Computed values

| compound | symmetry | case | theory | result | expt. |
|---|---|---|---|---|---|
| rhombohedral As4 Ga1 In3 | R3m, #160 | - | GGA-PBEsol | cell volume per atom 27 A^3/atom | - |
| orthorhombic As2 Ga2 In2 P1 Sb1 | Pmm2, #25 | [001] axis strained uniaxially by +1.6% | revPBE+D3(BJ) | cell volume per atom 26 A^3/atom | - |
| monoclinic Co1 Ge4 Ni1 Pd2 | Pm, #6 | at 6 GPa | LDA | cell length a 5.462 Å; unit-cell edge length b 3.350 Å; c lattice constant 5.926 Å; crystallographic density D_x 9.509 g cm⁻³; average nearest-neighbor distance ⟨d_NN⟩ 2.349 Å; shortest Co nearest-neighbour distance 2.335 Å | - |
| cubic TiTe2 (titanium ditelluride) | Fd-3m, #227 | using the SnTe2 cell parameters | HSE | computed bandgap 0.0 eV | unstrained TiTe2 (P-3m1): band gap 0 eV (metallic, no gap) |
| monoclinic Fe3 Ni2 Pd1 | C2/m, #12 | +2% (001) biaxial strain | r²SCAN | DOS within ~0.2 eV of E_F 0.706 states/eV per atom; spin polarisation of the electronic states near the Fermi level -62.95 %; largest atomic spin magnetic moment 3.053 Bohr magnetons | - |
| trigonal C8 Pb1 Si7 | P3m1, #156 | at 20 GPa | GGA-PBEsol | cell length a 3.059 Å; c lattice constant 20.27 Å; crystallographic density D_x 5.053 g cm⁻³; average nearest-neighbor distance ⟨d_NN⟩ 1.850 Å; shortest Pb nearest-neighbour distance 2.075 Å; longest Pb bond length in the first coordination shell 2.197 Å | - |
| trigonal Ba1 Ca2 F6 | P-3m1, #164 | ordered P3m1 structure with 17% unlike-atom pairs | PET-MAD-S 1.6+D3(BJ) (machine-learned potential) | formation energy -4.2 eV per atom | - |
| hexagonal Co2 K1 Zn9 | P6/mmm, #191 | - | LDA | DOS within ~0.4 eV of E_F 0.532 states/eV per atom | - |
| trigonal Bi4 Cd1 Te7 | P-3m1, #164 | at 4 GPa | B3LYP | computed minimum direct band gap 1.026 eV | - |
| rhombohedral B1 Cr2 La1 O6 | R32, #155 | +2.25% shear, axes [1-100] and [0001] | HSE | computed minimum direct band gap 3.944 eV; largest atomic spin magnetic moment 2.805 Bohr magnetons | - |
| rhombohedral Hf2 Mo1 N4 Ti1 | R3m, #160 | +0.75% (11-20) biaxial strain | GGA-PBE | DOS within ~0.2 eV of E_F 0.464 states/eV per atom; elastic strain energy 1.570 meV per atom; average in-plane stress (tensile positive) 3.439 GPa | - |
| cubic CsBr (cesium bromide) | Pm-3m, #221 | using the CsCl cell parameters | GGA-PBE | isotropic shear modulus μ (Hill approximation) 15.26 GPa; Young's modulus E in the Hill approximation 39.41 GPa; stiffness matrix element C11 49.36 GPa; stiffness matrix element C12 22.58 GPa; stiffness matrix element C44 16.65 GPa | unstrained CsBr (CsCl type, Pm-3m): C11 30.63 GPa (single crystal, 298 K, adiabatic); unstrained CsBr (Pm-3m): shear modulus 8.8 GPa, Young's modulus 22 GPa, C12 7.8 GPa (single crystal, 298 K, adiabatic); unstrained CsBr (cubic, Pm-3m): C44 7.49 GPa (single crystal, 298 K) |
| tetragonal Al3 As2 P1 | I-4m2, #119 | - | GGA-PBEsol | cell volume per atom 22 A^3/atom | - |
| tetragonal O5 Rb2 Sn2 | P4/mmm, #123 | [100] axis strained uniaxially by -2.4% | SevenNet-0 (machine-learned potential) | cell volume per atom 17 A^3/atom | - |
| monoclinic Al1 In4 P4 Sb1 | Cm, #8 | - | SevenNet-0 (machine-learned potential) | cell volume per atom 27 A^3/atom | - |
| rhombohedral Y2O3 (yttrium oxide) | R-3c, #167 | - | GGA-PBEsol | crystallographic density D_x 5.253 g cm⁻³; average nearest-neighbor distance ⟨d_NN⟩ 2.224 Å; cell length a 5.753 Å; c lattice constant 14.94 Å; ⟨d⟩ from the Y site to its 6 NNs 2.279 Å | Y2O3 (cubic, Ia-3): density 5 g/cm³ (theoretical density, X-ray and pycnometer) |
| NbVC | P4/nmm | - | LAK | computed bandgap 0.0 eV | - |
| TaNbO4 | Cmmm | at 12 GPa | GGA-PBEsol | longest O bond length in the first coordination shell 2.046 Å; volume change -4.100 % | - |
| wurtzite SiGe | P63mc | +3% biaxial strain in the (0001) plane | PBE0 | computed bandgap 1.2 eV | Si0.5Ge0.5 (alloy, amorphous): optical gap 1.43 eV (film, hydrogenated a-Si,Ge:H, about 50 at.% Ge, magnetron sputtered, Tauc plot) |
| orthorhombic Ge7 Si1 | Amm2, #38 | +2.25% shear, axes [001] and [100] | GGA-PBE | lowest optical-branch frequency at the BZ center (negative for an imaginary mode) 58.81 1/cm | - |
| orthorhombic Hf2 Si4 Ta1 V1 | Pmmm, #47 | - | PET-MAD-S 1.6 (machine-learned potential) | formation energy -0.3 eV per atom | - |
| cubic Cd1 O4 Sn3 | Pm-3m, #221 | - | PET-OMat-S (machine-learned potential) | bulk modulus K 90 GPa | - |
| alpha-gallium nitride | - | +1.5% (0001) biaxial strain | GGA-PBE | out-of-plane strain ε_⊥ for the (0001) orientation -0.655 % | - |
| trigonal Nb2 W1 | P-3m1, #164 | +1% (0001) biaxial strain | LDA | computed bandgap 0.0 eV | - |